Calculated properties

Within LDA, orthorhombic ordered Sr0.25Ca0.75S [Cmmm, orthorhombic] is found to have a computed minimum direct band gap of 2.209 eV.

Within r2SCAN, triclinic InTlSr2Br5Cl [P1, triclinic] is found to have a computed minimum direct band gap of 3.953 eV.

Within HSE06, tetragonal ordered Sc0.5Al0.5N [I41/amd, tetragonal] (biaxially strained by +1.5% in the (001) plane, cell otherwise fixed) is found to have a computed minimum direct band gap of 2.183 eV.

orthorhombic BTe [Fmm2, orthorhombic] was studied in DD-r2SCANH, where its computed minimum direct band gap equals 3.284 eV.

AgBS2 [I-42d] (-1% biaxial strain in the (001) plane) was studied in r2SCAN, where its computed minimum direct band gap equals 2.510 eV.

ScAl2Ga2N5 [R3m] was studied in MN12-SX, where its computed minimum direct band gap equals 3.793 eV.

When InSe (rhombohedral, R3m) at ambient pressure is measured, the smallest direct gap is 1.35 eV. γ-InSe [R3m] (at 6 GPa) was studied in HSE06+D3(BJ), where its computed minimum direct band gap equals 1.438 eV.

Within r2SCAN, trigonal ordered K0.5Li0.5BeSb [P-3m1, trigonal] is found to have a computed minimum direct band gap of 1.570 eV.

Within HSE06, rhombohedral NiSrCl6 [R-3m, rhombohedral] (remark: doubtful: it relaxed to a cell whose proportions differ from the given one's by over 8%) is found to have a computed minimum direct band gap of 1.714 eV, a hole effective mass m_h* harmonically averaged over directions of 2.870 m₀, a G_Hill of 3.90 GPa, a Young's modulus E in the Hill approximation of 9.85 GPa, an elastic tensor component C11 of 3.70 GPa and an elastic tensor component C12 of 1.62 GPa.

In experiments on AlN (F-43m), the smallest direct gap is 5.93 eV (film, spectroscopic ellipsometry). cubic aluminum nitride (AlN) [Fm-3m, cubic] was studied in HSE06, where its computed minimum direct band gap equals 7.293 eV.

cubic ordered Ge0.625Si0.375 [P-43m, cubic] was studied in evGW@r2SCAN, where its computed minimum direct band gap equals 1.112 eV.

monoclinic SnPbZnMgS4 [P2/m, monoclinic] (+2.4% uniaxial strain parallel to [010]) was studied in BEEF-vdW, where its computed minimum direct band gap equals 0.320 eV.

Within M06-SX, rhombohedral Ga3ScZn2O8 [R-3m, rhombohedral] is found to have a computed minimum direct band gap of 4.860 eV.

trigonal AlRbAsH [P3m1, trigonal] was studied in MS2, where its computed minimum direct band gap equals 2.663 eV.

Within HSE06, monoclinic SnCaNa2STe3 [Cm, monoclinic] ((100)-plane biaxial strain: +3%) is found to have a computed minimum direct band gap of 1.806 eV.

trigonal ordered Ga0.5Al0.5P0.25Sb0.75 [P3m1, trigonal] (with the lattice vectors of Ga2Al2PAs3) was studied in r2SCAN, where its computed minimum direct band gap equals 0.523 eV.

As measured, BP (F-43m) has a smallest direct gap of 4.25 eV (film, photo- and electroreflectance). wurtzite BP [P63mc] (-1.2% uniaxial strain along [0001]) was studied in PBEsol, where its computed minimum direct band gap equals 2.624 eV.

hexagonal InY2RbS4 [P-6m2, hexagonal] (biaxially strained by +2% in the (11-20) plane, cell otherwise fixed) was studied in r2SCAN, where its computed minimum direct band gap equals 2.673 eV.

orthorhombic CSi9 [Imm2, orthorhombic] was studied in HSE06 (remark: doubtful), where its computed minimum direct band gap equals 0.408 eV.

Na3TeF [Pm-3m] (+1.2% uniaxial strain along [111]) was studied in r2SCAN, where its computed minimum direct band gap equals 3.242 eV.

Ca4Mg2SbAsBi2 [Cm] was studied in HSE06, where its computed minimum direct band gap equals 1.311 eV.

Within PBEsol, orthorhombic strontium scandate (SrSc2O4) [Ama2, orthorhombic] (biaxially strained by +1% in the (010) plane, cell otherwise fixed) is found to have a computed minimum direct band gap of 3.662 eV.

monoclinic As4Se5 [P21/m, monoclinic] (pressurized to 1.5 GPa) was studied in r2SCAN50, where its computed minimum direct band gap equals 4.121 eV.

orthorhombic CdPbS2 [Amm2, orthorhombic] was studied in M05-2X, where its computed minimum direct band gap equals 3.800 eV.